First-principles data

Mg4Ta2O9 (space group P63/m) by SevenNet-l3i5 (machine-learned potential) => volume 11 Å³ per atom [experiment: Mg4Ta2O9 (P-3c1): volume = 10.82 Å³/atom (diffraction)]